Computed values

Q: What does DFT (PBEsol) give for NbWO4 (space group Pmn21)?
A: The volume per atom is 11.3 Å³/atom.

Task: estimate the GFN1-xTB (tight binding) result for W4S7Te (space group P3m1, No. 156).
Answer: volume per atom 17.3 Å³/atom

Task: estimate the PBE+D3(BJ) result for HfSSe (space group P2/m) (+1.5% biaxial strain in the (100) plane).
Answer: volume per atom 23.5 Å³/atom

Experiment gives SiO2 (P3221) a volume of 12.55 Å³/atom (diffraction).
Q: What does rev-vdW-DF2 give for SiO2 (space group I4/mcm)?
A: The volume per atom is 12.7 Å³/atom.

Task: estimate the DFT (r2SCAN) result for KAgF2 (space group P-3m1).
Answer: volume per atom 16.6 Å³/atom

Q: What does DFT (PBE) give for Al2PSb (space group P-4m2)?
A: The volume per atom is 25.2 Å³/atom.

Task: estimate the SevenNet-0 (machine-learned potential) result for RuTa3O8 (space group R-3).
Answer: volume per atom 10.8 Å³/atom

Q: What does PBE+D3(BJ) give for Ga2TeSe (space group R3m, No. 160)?
A: The volume per atom is 27.2 Å³/atom.

Q: What does MACE-MPA-0 (machine-learned potential) give for ThPt (space group Cmcm, No. 63)?
A: The volume per atom is 24.6 Å³/atom.

As measured, Sb (R-3m) has a volume of 30.21 Å³/atom (299 K, diffraction).
Task: estimate the DFT-LDA result for rhombohedral Sb (space group R-3m).
Answer: volume per atom 28.9 Å³/atom

Task: estimate the DFT (PBEsol) result for CrNiTe2 (space group P-3m1, No. 164) (-3% uniaxial strain along [11-20]).
Answer: volume per atom 18.7 Å³/atom

Task: estimate the DFT (PBE) result for ZrTi3N4 (space group C2/m, No. 12).
Answer: volume per atom 10.3 Å³/atom

In experiments on TiC (Fm-3m), the volume is 10.13 Å³/atom (diffraction).
Q: What does PW91 give for rock-salt TiC?
A: The volume per atom is 10.2 Å³/atom.

Q: What does DFT (PBEsol) give for RuNiSi4 (space group R-3m) (at 4.5 GPa)?
A: The volume per atom is 13.6 Å³/atom.

Experimentally, unstrained PdSn4 (Ccce) has a volume of 23.55 Å³/atom (diffraction).
Q: What does DFT (PBE) give for PdSn4 (space group Ccce) (-2.25% biaxial strain in the (100) plane)?
A: The volume per atom is 24.3 Å³/atom.

Q: What does SevenNet-0 (machine-learned potential) give for Sc2GaAlO6 (space group Cm, No. 8) (+1.5% uniaxial strain along [100])?
A: The volume per atom is 11.4 Å³/atom.

Task: estimate the PET-OMAD-S (machine-learned potential) result for Li2La2Ti3O10 (space group I4/mmm, No. 139) (at 16 GPa).
Answer: volume per atom 10.1 Å³/atom

Q: What does DFT (PBEsol) give for SnSb2Se2Te2 (space group R-3m, No. 166) (-0.8% biaxial strain in the (0001) plane)?
A: The volume per atom is 27.6 Å³/atom.

In experiments on unstrained CuGaO2 (R-3m), the volume is 11.32 Å³/atom (diffraction).
Q: What does PBEsol+D4 give for 2H-CuGaO2 (+2% biaxial strain in the (0001) plane)?
A: The volume per atom is 11.1 Å³/atom.

Q: What does DFT (PBE) give for Au3NiSn4 (space group P2/m, No. 10)?
A: The volume per atom is 22.1 Å³/atom.

Q: What does revPBE give for SnGeTe2 (space group Pm, No. 6)?
A: The volume per atom is 32.2 Å³/atom.

Q: What does SevenNet-0 (machine-learned potential) give for InGaAlAs3 (space group Cm, No. 8)?
A: The volume per atom is 25.5 Å³/atom.

Q: What does vdW-DF2 give for IrRhCo2 (space group R-3m)?
A: The volume per atom is 14.0 Å³/atom.

Q: What does DFT (PBEsol) give for FePt2Ni9 (space group P4/mmm)?
A: The volume per atom is 11.3 Å³/atom.